Simulation summary

formula  space group  case  method  remark  result  measured
monoclinic CsKAuP (cesium potassium gold phosphide)  No. 11  -  r2SCAN meta-GGA  -  maximum phonon frequency at Γ (simulation cell) 306.4 1/cm  -
trigonal intermetallic CoNi3Mn2  No. 156  -  r2SCAN meta-GGA  -  volume 12 Å³ per atom  -
tetragonal intermetallic BaSrCa2Zn  No. 123  -  DFT (PBEsol)  -  ρ(300 K) 94 micro-ohm cm  -
trigonal CuAsSe  No. 164  -  HSE06 hybrid DFT  -  volume 22 Å³ per atom  CuAsSe (Pbcn): volume 21.29 Å³/atom (diffraction)
pyrite FeS2  -  at 10 GPa  DFT (PBEsol)  without LO-TO splitting  highest optical phonon frequency at Γ 476 1/cm  FeS2 (pyrite, cubic, Pa-3) at ambient pressure: highest zone-centre phonon 430 cm⁻¹ (single crystal, 300 K, micro-Raman)
InGa2Al3P6  P3m1  -  DFT (PBEsol)  -  polycrystalline shear wave velocity 3.563 km s⁻¹; θ_D from elastic constants 427.4 K  -
TaCu2Al  P4mm  -  HSE06 hybrid DFT  -  density of states within about 0.2 eV of the Fermi energy 0.324 states/eV per atom; avg. Fermi velocity v_F 6.965 10⁵ m/s  -
cubic NaLiS (sodium lithium sulfide)  No. 216  -  mBEEF  doubtful  hole effective mass (harmonic mean over directions) 1.055 m₀  -
Al2PAs  P3m1  -1.5% uniaxial strain along [0001]  r2SCAN meta-GGA  -  avg. transverse strain ε_T 0.289 %  -
SrRuTeO6  P312  -  DFT (PBEsol)  -  lowest ω_opt(Γ) (< 0 if imaginary) 124.4 1/cm  -
trigonal MoBr6 (molybdenum bromide)  No. 162  at 3 GPa  HISS  -  calculated band-gap energy 0.7 eV  -
tetragonal ordered SrI0.5Br1.5  No. 115  on the lattice of Ba2IBr3  r2SCAN meta-GGA  -  calculated band-gap energy 4.0 eV  -
orthorhombic ordered Zr0.5Ti0.5Si  No. 38  -  r2SCAN+D3(BJ)+SOC  -  volume 16 Å³ per atom  -
orthorhombic intermetallic Zr2AuGa  No. 47  -  DFT (PBEsol)  without LO-TO splitting  highest optical phonon frequency at Γ 226 1/cm  -
orthorhombic ScYN2 (scandium yttrium nitride)  No. 59  -  DFT (PBEsol)  -  lowest ω_opt(Γ) (< 0 if imaginary) 130.8 1/cm  -
tetragonal Ag2HgGeTe4  No. 82  +0.75% biaxial strain in the (001) plane  DFT (PBEsol)  -  volume 31 Å³ per atom  -
trigonal Ga4Al2Sb3P3  No. 156  -  PET-OMAD-S (machine-learned potential)  -  elastic constant C44 26.56 GPa; Voigt-Reuss-Hill Poisson ratio ν_VRH 0.287; Vickers hardness (empirical model) 4.502 GPa; longitudinal sound speed in the polycrystalline material 4.710 km s⁻¹; polycrystalline shear wave velocity 2.572 km s⁻¹; θ_D from elastic constants 294.9 K  -
trigonal Ni2In2Sb (nickel indium antimonide)  No. 164  -  HSE06 hybrid DFT  -  volume 18 Å³ per atom  -
tetragonal Zn5In2S8 (zinc indium sulfide)  No. 119  -  PET-OMat-S (machine-learned potential)  -  polycrystalline shear modulus in the Voigt-Reuss-Hill approximation 26.02 GPa; Hill-averaged Young's modulus 66.77 GPa; elastic constant C11 92.45 GPa; elastic constant C12 20.18 GPa; elastic constant C13 40.81 GPa; elastic constant C33 73.65 GPa  -
rhombohedral PtNiGe2Si2  No. 166  +2.4% uniaxial strain along [0001], other dimensions held  MACE-MPA-0 (machine-learned potential)  without LO-TO splitting  highest optical phonon frequency at Γ 247 1/cm  -
tetragonal CsK2AsO4  No. 121  at 2.5 GPa  r2SCAN+D4  -  volume 19 Å³ per atom  -
wolframite-type NiMoO4  -  -1% biaxial strain in the (010) plane  HSE06 hybrid DFT  not the ground state; without LO-TO splitting  highest optical phonon frequency at Γ 907 1/cm  unstrained NiMoO4 (P2/c): highest zone-centre phonon 852 cm⁻¹ (polycrystal, 295 K, Raman spectroscopy)
rhombohedral InAl4N4As  No. 160  -  DFT (PBEsol)  -  ΔE_f -0.7 eV per atom  -
tetragonal intermetallic Ti8FeRuPd2  No. 139  -  r2SCAN meta-GGA  -  ΔE_f -0.4 eV per atom  -